PET-MAD-S 1.6 (machine-learned potential) gives Ga$_{5}$SbAs$_{4}$ (I-4m2) a lowest optical-branch frequency at the BZ center (negative for an imaginary mode) of 56.06 cm^-1.
evGW0@r2SCAN gives Ga$_{2}$Al$_{3}$N$_{5}$ (R3m) (-3.6% equibiaxial strain in (0001)) a theoretical direct band gap of 4.795 eV. As measured, Ga2Al3N5 (alloy, P63mc) has a band gap of 5.0 eV (film, 10 K, band-edge photoluminescence peak).
r2SCAN+rVV10 predicts that Be$_{2}$SnSiP$_{4}$ (I-4) has an average volume per atom of 18 A^3/atom.
r2SCAN+SOC predicts that ZrZnGa$_{2}$ (P4/mmm) has a formation enthalpy of -0.5 eV per atom.
DFT-PBEsol gives SZO (Imma) a Θ$_{D}$ (elastic) of 528.7 K.
DFT-PBEsol predicts that Cd2Hg3S3Se2 (Imm2) (remark: without LO-TO splitting) has a highest-frequency Γ mode without LO–TO splitting of 264 cm^-1.
DFT-PBEsol predicts that sodium aluminum molybdate (P-3m1) has a static ε$_{r}$ of 9.
PET-OMat-S (machine-learned potential) predicts that RbMg$_{4}$P$_{2}$Bi (P4/mmm) has an average volume per atom of 28 A^3/atom.
SevenNet-0 (machine-learned potential) predicts that TaRu$_{3}$Co$_{2}$ (P-6m2) has a formation enthalpy of 0.1 eV per atom.
PET-OMat-S (machine-learned potential) predicts that AuAg (Pmmn) has a formation enthalpy of -0.1 eV per atom. Experiment gives Ag0.5Au0.5 (alloy, Fm-3m) a formation enthalpy of -0.95 kcal/mol (solid solution).
r2SCAN+rVV10 gives Zr$_{2}$SnS$_{6}$ (P-3m1) a lowest optical-branch frequency at the BZ center (negative for an imaginary mode) of 23.68 cm^-1.
LDA (VWN) predicts that Ir$_{3}$InAl$_{2}$ (P4/mmm) has a theoretical band-gap energy of 0.0 eV.
r2SCAN+D3(BJ) predicts that As$_{2}$OS$_{2}$ (Cmc2$_{1}$) has a formation enthalpy of -0.4 eV per atom.
hybrid DFT (HSE06) predicts that BaPdO$_{3}$ (R-3) has a theoretical direct band gap of 2.433 eV and a directionally averaged hole effective mass (harmonic mean) of 2.857 m_e.
DFT-PBEsol predicts that barium tetrafluorostannate (P4/mmm) has a K$_{0}$ of 70 GPa.
HSE06+D3(BJ) gives Sn3SeS5 (R3) (-2.25% uniaxial strain along [11-20], other dimensions held) a lowest optical-branch frequency at the BZ center (negative for an imaginary mode) of 72.03 cm^-1.